Ta3Hf3GeSi2 (space group P-62m) by PET-OMat-S (machine-learned potential) -> incompressibility 167 GPa
ZnGaNO (space group Pca21), -1.5% uniaxial strain along [100] by HSE -> calculated direct gap Eg,dir 2.660 eV
1T-NbTe2 (space group P-3m1), -1.6% uniaxial strain along [11-20] by optB88-vdW -> average volume per atom 28 Å^3/atom; vs observed: unstrained NbTe2 (C2/m): volume = 26.20 Å³/atom (diffraction)
NiAuCo3In (space group P-6m2) by HSE -> calculated bandgap energy 0.0 eV
ordered PbS0.125Se0.875 (space group P-6m2, #187) by MS1 -> electron effective mass m* 0.23 mₑ
B3P2As (space group Pmm2, #25), at 8 GPa by GGA-PBEsol (remark: doubtful) -> static dielectric constant κ 10
WSnSe4 (space group Cm, #8) by HSE (remark: doubtful: it includes the strain energy of another functional's geometry) -> formation energy -0.2 eV per atom
CaNi3CuB (space group P6/mmm, #191) by GGA-PBEsol -> formation energy -0.3 eV per atom